Simulation summary

- Ga2 Hf1 Mo2 Sc1 (Amm2, no. 38), uniaxially strained by +1.5% along [010]: PBEsol lattice constant a 8.633 Å, lattice constant b 5.309 Å, lattice constant c 9.027 Å, density 8.906 g/cm³, mean distance to the nearest neighbour 2.717 Å, shortest distance from Mo to its first shell of neighbours 2.513 Å
- Hf2 S6 Zr1 (C2/m, no. 12): PBE+D3(BJ) lattice constant a 13.10 Å, lattice constant b 3.616 Å, lattice constant c 8.504 Å, density 5.445 g/cm³, mean distance to the nearest neighbour 2.541 Å, β of the conventional cell 104.0 °
- anti-Ruddlesden-Popper Ba$_4$Sb$_2$O, uniaxially strained by +1.5% along [110]: r2SCAN lattice constant a 5.306 Å, lattice constant c 18.29 Å, density 5.218 g/cm³, mean distance to the nearest neighbour 3.032 Å, shortest distance from O to its first shell of neighbours 2.653 Å, longest distance from O to its first shell of neighbours 2.653 Å; vs observed: unstrained Ba4Sb2O (I4/mmm): a = 5.116, c = 17.946 Å (diffraction)
- Ag3 Ca2 Ga3 (Pm, no. 6), (010) plane strained biaxially by +1.5%: PBE lattice constant a 6.028 Å, lattice constant b 4.433 Å, lattice constant c 7.212 Å, density 5.806 g/cm³, mean distance to the nearest neighbour 2.884 Å, shortest distance from Ca to its first shell of neighbours 3.185 Å
- Cr1 N4 Nb1 W2 (P3m1, no. 156), (0001) plane strained biaxially by -2%: r2SCAN lattice constant a 2.784 Å, lattice constant c 22.69 Å, density 12.41 g/cm³, mean distance to the nearest neighbour 2.111 Å, shortest distance from W to its first shell of neighbours 2.098 Å, longest distance from W to its first shell of neighbours 2.247 Å
- Cu (copper): PBE lattice constant a 3.619 Å, density 8.906 g/cm³, mean distance to the nearest neighbour 2.559 Å; vs observed: a = 3.61 Å (cubic), density 8.9 g/cm³ (fcc, 298 K)
- 8H-zinc sulfide, (0001) plane strained biaxially by -2%: PBEsol lattice constant a 3.712 Å, lattice constant c 25.10 Å, density 4.322 g/cm³, mean distance to the nearest neighbour 2.297 Å, shortest distance from S to its first shell of neighbours 2.296 Å, longest distance from S to its first shell of neighbours 2.314 Å; vs observed: unstrained ZnS (8H, P63mc): a = 3.82, c = 24.96 Å; unstrained ZnS (phase not stated): density 4 g/cm³
- InGa2N3 (I-4m2), -1% uniaxial strain along [001]: PBEsol lattice constant a 3.295 Å, lattice constant c 13.93 Å, density 6.505 g/cm³, mean distance to the nearest neighbour 1.989 Å, shortest distance from N to its first shell of neighbours 1.959 Å, longest distance from N to its first shell of neighbours 2.130 Å
- Mo2 Se8 Ta1 W1 (Pmm2, no. 25): PBE+D3(BJ) lattice constant a 3.318 Å, lattice constant b 12.62 Å, lattice constant c 5.754 Å, density 8.189 g/cm³, mean distance to the nearest neighbour 2.541 Å, shortest distance from Ta to its first shell of neighbours 2.565 Å
- WReO6 (P4/mmm), at 12 GPa: PBEsol lattice constant a 3.733 Å, lattice constant c 7.468 Å, density 7.436 g/cm³, mean distance to the nearest neighbour 1.860 Å, shortest distance from W to its first shell of neighbours 1.866 Å, longest distance from W to its first shell of neighbours 1.885 Å
- Mo1 Nb1 S4 (P$\bar{6}$m2, no. 187), uniaxially strained by +0.5% along [1$\bar{1}$00]: PBE+D3(BJ) lattice constant a 3.233 Å, lattice constant c 11.95 Å, density 4.881 g/cm³, mean distance to the nearest neighbour 2.432 Å, shortest distance from S to its first shell of neighbours 2.414 Å, longest distance from S to its first shell of neighbours 2.452 Å
- Al3 As6 Ga4 P1 (R3m, no. 160), at 3 GPa: PBEsol lattice constant a 3.938 Å, lattice constant c 67.49 Å, density 4.619 g/cm³, mean distance to the nearest neighbour 2.403 Å, shortest distance from P to its first shell of neighbours 2.342 Å, longest distance from P to its first shell of neighbours 2.384 Å
- Co6 Mo1 W1 (P$\bar{6}$m2, no. 187), (0001) plane strained biaxially by +1%: PBEsol lattice constant a 5.101 Å, lattice constant c 4.020 Å, density 11.61 g/cm³, mean distance to the nearest neighbour 2.480 Å, shortest distance from W to its first shell of neighbours 2.520 Å, longest distance from W to its first shell of neighbours 2.551 Å
- orthorhombic magnesium germanium nitride, (001) plane strained biaxially by -2.25%: PBE lattice constant a 5.425 Å, lattice constant b 6.509 Å, lattice constant c 5.292 Å, density 4.442 g/cm³, mean distance to the nearest neighbour 1.909 Å, shortest distance from Ge to its first shell of neighbours 1.858 Å; vs observed: MgGeN2 (wurtzite-derived orthorhombic, Pna21): a = 5.494, b = 6.611, c = 5.166 Å (powder, on the paper's own axes); unstrained MgGeN2 (Pna21): density 4.41 g/cm³ (X-ray density, X-ray powder diffraction)
- C1 Hf1 Mo1 N1 (P3m1, no. 156), (0001) plane strained biaxially by -1%: PBEsol lattice constant a 2.942 Å, lattice constant c 5.758 Å, density 11.56 g/cm³, mean distance to the nearest neighbour 2.188 Å, shortest distance from Mo to its first shell of neighbours 2.147 Å, longest distance from Mo to its first shell of neighbours 2.169 Å
- O9 Sr3 Ti2 Zr1 (P$\bar{3}$m1, no. 164): LDA lattice constant a 5.560 Å, lattice constant c 6.833 Å, density 5.391 g/cm³, mean distance to the nearest neighbour 2.097 Å
- Ba2 I1 Sb1 (P4/mmm, no. 123), (001) plane strained biaxially by +0.8%: PBE lattice constant a 5.114 Å, lattice constant c 7.007 Å, density 4.741 g/cm³, mean distance to the nearest neighbour 3.504 Å, shortest distance from Ba to its first shell of neighbours 3.504 Å, longest distance from Ba to its first shell of neighbours 3.616 Å
- WHfO4 (P-421m): PBE lattice constant a 4.928 Å, lattice constant c 6.007 Å, density 9.707 g/cm³, mean distance to the nearest neighbour 2.007 Å
- α-zirconium: PBE lattice constant a 3.223 Å, lattice constant c 5.174 Å, density 6.511 g/cm³, mean distance to the nearest neighbour 3.187 Å, shortest distance from Zr to its first shell of neighbours 3.187 Å, longest distance from Zr to its first shell of neighbours 3.223 Å; vs observed: a = 3.23, c = 5.15 Å (cph), density 6.5 g/cm³ (α, hcp, 298 K)
- Cs$_2$TiCl$_6$ (cesium hexachlorotitanate) (Fm$\bar{3}$m, no. 225), at 6 GPa: r2SCAN lattice constant a 9.572 Å, density 3.987 g/cm³, mean distance to the nearest neighbour 2.563 Å, shortest distance from Cs to its first shell of neighbours 3.385 Å, longest distance from Cs to its first shell of neighbours 3.385 Å, change in volume -20.09 %; vs observed: Cs2TiCl6 (Fm-3m) at ambient pressure: a = 10.23 Å, density 3.28 g/cm³ (298 K)
- Cs2 Pt3 S2 Se2 (Fmm2, no. 42), uniaxially strained by +1.5% along [100]: PBEsol lattice constant a 6.606 Å, lattice constant b 11.01 Å, lattice constant c 13.65 Å, density 7.177 g/cm³, mean distance to the nearest neighbour 2.668 Å, shortest distance from Pt to its first shell of neighbours 2.342 Å
- Ba4 O12 Sb1 Sc1 Ta2 (P4/mmm, no. 123), uniaxially strained by -1% along [110]: PBEsol lattice constant a 5.814 Å, lattice constant c 8.393 Å, density 7.433 g/cm³, mean distance to the nearest neighbour 2.174 Å, shortest distance from Sc to its first shell of neighbours 1.990 Å, longest distance from Sc to its first shell of neighbours 2.233 Å
- SnSe$_2$ (tin diselenide), two-dimensional structure: PBE lattice constant a 3.869 Å, mean distance to the nearest neighbour 2.745 Å, height between the outermost atoms 3.192 Å, shortest distance from Sn to its first shell of neighbours 2.745 Å, longest distance from Sn to its first shell of neighbours 2.745 Å
- Cu1 Ge1 Mg2 O4 (Cm, no. 8): rev-vdW-DF2 lattice constant a 4.267 Å, lattice constant b 4.185 Å, lattice constant c 9.545 Å, density 4.963 g/cm³, mean distance to the nearest neighbour 2.023 Å, β of the conventional cell 102.4 °